First-principles data

CH4N3Rb (rubidium guanidinate) in Pnma was studied in r2SCAN+rVV10, where its volume equals 9.9 Å³ per atom. As measured, it has a volume of 10.13 Å³/atom (10 K, diffraction). Within r2SCAN meta-GGA, CeNa2SbS4 in P2/m is found to have a volume of 23.9 Å³ per atom. Within r2SCAN+rVV10, HgRb2Se2 in Ibam is found to have a volume of 34.8 Å³ per atom. GaZnHf in Imma was studied in r2SCAN meta-GGA, where its volume equals 16.3 Å³ per atom. Within r2SCAN meta-GGA, CrSr2N3 in P-1 is found to have a volume of 15.6 Å³ per atom. As measured, it has a volume of 15.60 Å³/atom (173 K, diffraction). Within r2SCAN+rVV10, ThFr2Se3 in C2/m is found to have a volume of 38.8 Å³ per atom. CuNi3 in Imm2 was studied in r2SCAN meta-GGA, where its volume equals 10.7 Å³ per atom. Ga3Ni2Ti3 in P-62m was studied in r2SCAN meta-GGA, where its volume equals 14.4 Å³ per atom. Zn5Rb2As4 in Cmcm was studied in r2SCAN meta-GGA, where its volume equals 22.1 Å³ per atom. Experimentally, it has a volume of 22.12 Å³/atom (173 K, diffraction). Within r2SCAN meta-GGA, Zn3V4Nb2C3 in C2/c is found to have a volume of 12.3 Å³ per atom. Within r2SCAN+rVV10, C16H13N3O4S2 in P-1 is found to have a volume of 10.1 Å³ per atom. Ca2ScMoO6 in C2/m was studied in r2SCAN+U, where its volume equals 12.2 Å³ per atom. MgLa2N in Imma was studied in r2SCAN+rVV10, where its volume equals 27.6 Å³ per atom. C2H8Br2N2Zn in Ima2 was studied in r2SCAN+rVV10, where its volume equals 11.1 Å³ per atom. When it is measured, the volume is 11.61 Å³/atom (293 K, diffraction). LaSnTe in P4/nmm was studied in r2SCAN+rVV10, where its volume equals 31.4 Å³ per atom. Within r2SCAN meta-GGA, SnScAgSe3 in Cmcm is found to have a volume of 25.1 Å³ per atom. Pd3Fe in Pmmn was studied in r2SCAN meta-GGA, where its volume equals 14.4 Å³ per atom. Within r2SCAN meta-GGA, Al2Ir2CoCrZr2 in P-4m2 is found to have a volume of 15.5 Å³ per atom. CoZrSc in Cm was studied in r2SCAN meta-GGA, where its volume equals 19.2 Å³ per atom. Ga4CuIr3Sr2 in P-4m2 was studied in r2SCAN meta-GGA, where its volume equals 19.0 Å³ per atom. Within r2SCAN+rVV10, UH2I3 in C2/m is found to have a volume of 35.8 Å³ per atom. Within r2SCAN meta-GGA, PtCaSi in P2_1/c is found to have a volume of 19.9 Å³ per atom. Within r2SCAN meta-GGA, Pd2Ca3Ge4 in C2/m is found to have a volume of 21.0 Å³ per atom. Within r2SCAN meta-GGA, Zr3NiIr2Zn2In in Amm2 is found to have a volume of 17.2 Å³ per atom. Within r2SCAN meta-GGA, Os3MgB4 in Cmcm is found to have a volume of 10.5 Å³ per atom. When Os3MgB4 (Cmcm) is measured, the volume is 10.53 Å³/atom (diffraction). Within r2SCAN meta-GGA, Hf3N in R-3c is found to have a volume of 17.3 Å³ per atom. Ba2PuNbO6 in C2/m was studied in r2SCAN+U, where its volume equals 15.8 Å³ per atom. Within r2SCAN meta-GGA, Sc2Cu2Ga3 in Cmcm is found to have a volume of 16.6 Å³ per atom. Ga4InAg15 in P4/mmm was studied in r2SCAN meta-GGA, where its volume equals 17.2 Å³ per atom. Ga3Hf in I4/mmm was studied in r2SCAN meta-GGA, where its volume equals 16.7 Å³ per atom. C7H6ClNO4S in P-1 was studied in r2SCAN+rVV10, where its volume equals 10.7 Å³ per atom. Experimentally, it has a volume of 11.39 Å³/atom (298 K, diffraction). Sn8IrSr4 in Pmm2 was studied in r2SCAN meta-GGA, where its volume equals 30.0 Å³ per atom.